Computed values

compound & space group & functional & remark & result & measured \\
\hline
InN$_{3}$ScY & P2/m & DFT (PBEsol) & doubtful & average electronic part of the relative permittivity 9.526; directionally averaged long-wavelength refractive index 3.086 & - \\
NaCl-type BaTe & - & DFT (PBEsol) & - & average electronic part of the relative permittivity 6.312; directionally averaged long-wavelength refractive index 2.512; double refraction (n$_{e}$ − n$_{o}$) 0.000 & electronic permittivity = 5.3 (rock-salt), refractive index = 2.44 (at 589 nm) \\
ordered BiOI$_{0.25}$Br$_{0.75}$ & Pm & DFT (r2SCAN) & - & average electronic part of the relative permittivity 6.018; directionally averaged long-wavelength refractive index 2.453 & - \\
Hf2ZrTiO8 & C222 & DFT (PBEsol) & - & average electronic part of the relative permittivity 4.787; directionally averaged long-wavelength refractive index 2.188 & - \\
O$_{4}$SiTi & Cmmm & DFT (PBE) & doubtful & average electronic part of the relative permittivity 5.724; directionally averaged long-wavelength refractive index 2.393 & - \\
ordered Sn$_{0.25}$Si$_{0.75}$O$_{2}$ & C2 & r2SCAN+D3(BJ) & - & average electronic part of the relative permittivity 2.428; directionally averaged long-wavelength refractive index 1.558 & - \\
stishovite (O$_{2}$Si) & P4$_{2}$/mnm & DFT (PBEsol) & - & average electronic part of the relative permittivity 3.466; directionally averaged long-wavelength refractive index 1.862; double refraction (n$_{e}$ − n$_{o}$) 0.048 & refractive index = 1.806 (stishovite, at 589 nm, mean index), size of the birefringence = 0.027 (stishovite, at 589 nm); O2Si (amorphous): electronic permittivity = 2.13 \\
ordered Hf$_{0.25}$Zr$_{0.25}$Ti$_{0.5}$O$_{2}$ & Imm2 & DFT (PBE) & - & average electronic part of the relative permittivity 6.237; directionally averaged long-wavelength refractive index 2.497 & - \\
BeMg$_{3}$O$_{4}$ & Cm & DFT (PBE) & - & average electronic part of the relative permittivity 3.053; directionally averaged long-wavelength refractive index 1.747 & - \\
KS$_{2}$Y & R$\bar{3}$m & DFT (PBEsol) & - & average electronic part of the relative permittivity 5.012; directionally averaged long-wavelength refractive index 2.239; double refraction (n$_{e}$ − n$_{o}$) -0.298 & - \\
Br$_{6}$CaRb$_{2}$Zn & Fm$\bar{3}$m & DFT (PBE) & - & average electronic part of the relative permittivity 3.345 & - \\
HfO$_{8}$SiTiZr & Imm2 & DFT (PBEsol) & - & average electronic part of the relative permittivity 5.393; directionally averaged long-wavelength refractive index 2.322 & - \\
ordered Sc$_{0.5}$In$_{0.5}$N & Pmmn & DFT (LDA) & - & average electronic part of the relative permittivity 9.091 & - \\
ordered GaP$_{0.5}$As$_{0.5}$ & Pmc2$_{1}$ & DFT (PBEsol) & doubtful & average electronic part of the relative permittivity 11.69; directionally averaged long-wavelength refractive index 3.419 & - \\
Ca$_{2}$ClF$_{3}$ & R3m & DFT (r2SCAN) & - & average electronic part of the relative permittivity 2.396 & - \\
ScInAl2O6 & R3 & DFT (PBEsol) & - & average electronic part of the relative permittivity 4.127; directionally averaged long-wavelength refractive index 2.031; double refraction (n$_{e}$ − n$_{o}$) -0.017 & - \\
ordered Na$_{0.5}$Li$_{0.5}$MgF$_{3}$ & Amm2 & DFT (PBEsol) & - & average electronic part of the relative permittivity 2.011; directionally averaged long-wavelength refractive index 1.418 & - \\
O$_{3}$PbTi & R3m & DFT (PBE) & - & average electronic part of the relative permittivity 7.185; directionally averaged long-wavelength refractive index 2.681; double refraction (n$_{e}$ − n$_{o}$) -0.206 & O3PbTi (P4mm): electronic permittivity = 7 (300 K); O3PbTi (tetragonal, P4mm): refractive index = 2.75 (at 589 nm) \\
AgNa$_{3}$O & Pm$\bar{3}$m & DFT (PBEsol) & doubtful & average electronic part of the relative permittivity 9.822 & - \\
Sc3AlGa2N6 & C2/m & DFT (PBE) & - & average electronic part of the relative permittivity 8.659; directionally averaged long-wavelength refractive index 2.943 & - \\
Br$_{4}$CsKPd & Pmmm & DFT (r2SCAN) & - & average electronic part of the relative permittivity 2.846 & - \\
Sc3CuS3Te2 & P-62m & DFT (PBE) & doubtful & average electronic part of the relative permittivity 6.435; directionally averaged long-wavelength refractive index 2.537 & - \\
M-type O$_{4}$TaY & - & DFT (r2SCAN) & - & average electronic part of the relative permittivity 4.288; directionally averaged long-wavelength refractive index 2.071 & - \\
ordered K$_{0.5}$Rb$_{0.5}$H & P4/mmm & DFT (PBEsol) & - & average electronic part of the relative permittivity 2.907; directionally averaged long-wavelength refractive index 1.705; double refraction (n$_{e}$ − n$_{o}$) -0.003 & - \\
CdZn3Te4 & Pm & DFT (PBEsol) & doubtful & average electronic part of the relative permittivity 8.788; directionally averaged long-wavelength refractive index 2.965 & - \\
Cs$_{6}$Cu$_{2}$OS & P$\bar{3}$m1 & DFT (PBEsol) & - & average electronic part of the relative permittivity 4.433 & - \\
vacancy-ordered double perovskite Cl$_{6}$Cs$_{2}$Sn & Fm$\bar{3}$m & DFT (PBEsol) & - & average electronic part of the relative permittivity 2.991; directionally averaged long-wavelength refractive index 1.730; double refraction (n$_{e}$ − n$_{o}$) 0.000 & refractive index = 1.672 (powder, at 589 nm, grain immersion in white light) \\
ordered Li$_{2}$Zr$_{0.5}$Ti$_{0.5}$O$_{3}$ & C2 & DFT (PBEsol) & - & average electronic part of the relative permittivity 4.713; directionally averaged long-wavelength refractive index 2.171 & - \\
luzonite-type InGa3P4 & P-43m & DFT (PBEsol) & doubtful & average electronic part of the relative permittivity 10.97; directionally averaged long-wavelength refractive index 3.313 & - \\
TiSiC2 & P3m1 & DFT (PBE) & doubtful & average electronic part of the relative permittivity 13.92; directionally averaged long-wavelength refractive index 3.731 & - \\
AlInN2 & Cm & DFT (PBEsol) & - & average electronic part of the relative permittivity 6.090; directionally averaged long-wavelength refractive index 2.468 & - \\
TiO2 & P3221 & DFT (PBEsol) & - & average electronic part of the relative permittivity 3.664; directionally averaged long-wavelength refractive index 1.914; double refraction (n$_{e}$ − n$_{o}$) 0.036 & TiO2 (phase not stated): refractive index = 2.9 (at 488 nm, 298 K), size of the birefringence = 0.287 (single crystal); TiO2 (rutile, P42/mnm): electronic permittivity = 7.37 (weighted mean over directions) \\